With rev-vdW-DF2, we obtain for GeF2 [P212121, no. 19] (+4.5% uniaxial strain along [001]) an atomic volume of 16.2 Å³/atom. In the lab, unstrained GeF2 (P212121) shows a volume of 16.73 Å³/atom (diffraction). With DFT-PBE, we obtain for Zn2AsI [R-3m] a ΔE_f of -0.17 eV per atom. Calculations on CaH2GeO4 [I-42d, no. 122] (at 6 GPa) with optB88-vdW yield an atomic volume of 9.9 Å³/atom. Calculations on CrLaGe3 [P63/mmc, no. 194] (+3% biaxial strain in the (10-10) plane, other dimensions held) with DFT-PBEsol yield an average nearest-neighbor distance of 2.632 Å, a shortest center-to-vertex distance in the Ge coordination polyhedron of 2.503 Å and a longest Ge–X distance (X = first-shell neighbor) of 2.685 Å. With DFT-r2SCAN, we obtain for WV [Pm-3m, no. 221] a N(E) within ~0.4 eV of E_F of 0.747 states/eV per atom. Calculations on Ge3Si13 [Cm] (+2% uniaxial strain along [100], other dimensions held) with PBE0@PBE yield a theoretical minimum direct band gap of 1.766 eV. With DFT-r2SCAN, we obtain for PbMgF6 [P4/mmm, no. 123] (at 1.5 GPa) an atomic volume of 17.3 Å³/atom. When PbMgF6 (R-3) at ambient pressure is measured, the volume is 13.88 Å³/atom (diffraction). With AM05, we obtain for Nb6CN2 [P-3m1, no. 164] a theoretical electronic band gap of 0.00 eV.